Computed values

Formula & Symmetry & System & Method & Remark & Maximum zone-center phonon frequency (no LO-TO splitting) [cm^-1] & experiment \\
\hline
Ga$_{2}$AlSbO$_{7}$ & Cm, no. 8 & - & DFT (r2SCAN) & without LO-TO splitting & 944 & - \\
Ti2Sn & P63/mmc & +3% biaxial strain in the (0001) plane & DFT (r2SCAN) & without LO-TO splitting & 293 & - \\
GeSn$_{2}$ & P3m1, no. 156 & - & DFT (r2SCAN) & without LO-TO splitting & 225 & - \\
Ti$_{2}$VHfN$_{4}$ & Pmm2, no. 25 & - & PET-MAD-S 1.6 (machine-learned potential) & without LO-TO splitting & 715 & - \\
Sr$_{2}$OI$_{2}$ & Ibam, no. 72 & (100) biaxial strain, ε$_{∥}$ = +2%, ε$_{⊥}$ = 0 & r²SCAN+D4 & without LO-TO splitting & 438 & - \\
AlLiS$_{2}$ & R$\bar{3}$m, no. 166 & - & PET-MAD-S 1.6 (machine-learned potential) & without LO-TO splitting & 593 & - \\
SnCd$_{3}$S$_{3}$Se & R3m, no. 160 & - & DFT (r2SCAN) & without LO-TO splitting & 256 & - \\
CaHfAu2 & P4/mmm & - & DFT (PBEsol) & without LO-TO splitting & 195 & - \\
Ag$_{6}$SrF$_{8}$ & R$\bar{3}$, no. 148 & +3% strain along the [1$\bar{1}$00] axis, no transverse cell relaxation & DFT (PBEsol) & without LO-TO splitting & 343 & - \\
In3BN2P2 & P-4m2 & - & DFT (r2SCAN) & without LO-TO splitting & 645 & - \\
ZnRhTi & P$\bar{3}$m1, no. 164 & - & DFT (PBEsol) & without LO-TO splitting & 277 & - \\
LiNaSO$_{4}$ & I$\bar{4}$, no. 82 & - & MACE-MPA-0 (machine-learned potential) & without LO-TO splitting & 1034 & - \\
TiHf$_{2}$CN & R3m, no. 160 & - & DFT (PBEsol) & without LO-TO splitting & 607 & - \\
Na$_{5}$BrI$_{4}$ & I4/mmm, no. 139 & - & DFT (PBEsol) & without LO-TO splitting & 181 & - \\
CoNiGe4 & R-3m & at 2.5 GPa & MACE-MPA-0 (machine-learned potential) & without LO-TO splitting & 224 & - \\
ZrInF$_{5}$ & Imm2, no. 44 & - & DFT (r2SCAN) & without LO-TO splitting & 583 & - \\
wolframite-type TaGaO$_{4}$ & P2/c, no. 13 & (001) in-plane biaxial strain of +2.4% & DFT (PBEsol) & without LO-TO splitting & 791 & - \\
NbW2Si6 & C222 & - & DFT (r2SCAN) & without LO-TO splitting & 430 & - \\
Bi$_{2}$O$_{2}$S & P$\bar{3}$m1, no. 164 & (0001) in-plane biaxial strain of +1% & DFT (PBEsol) & without LO-TO splitting & 379 & - \\
A-La$_{2}$O$_{3}$ & - & [0001], [11$\bar{2}$0] shear strain component = +3.6% & DFT (r2SCAN) & without LO-TO splitting & 445 & unstrained La2O3 (P-3m1): highest zone-centre phonon 408 cm⁻¹ (single crystal, Raman spectroscopy) \\
B3 MgSe & - & at 0.5 GPa & PET-OMAD-S (machine-learned potential) & without LO-TO splitting & 270 & - \\
A15 Cr$_{3}$Si & - & (111) in-plane biaxial strain of -2% & DFT (PBEsol) & without LO-TO splitting & 450 & - \\
PbZn3Se4 & R3m & - & PET-MAD-S 1.6+D3(BJ) (machine-learned potential) & without LO-TO splitting & 220 & - \\
SbInSe$_{2}$Te & Cm, no. 8 & with the lattice vectors of SbGaSe$_{2}$Te & r²SCAN+D3(BJ) & without LO-TO splitting & 220 & - \\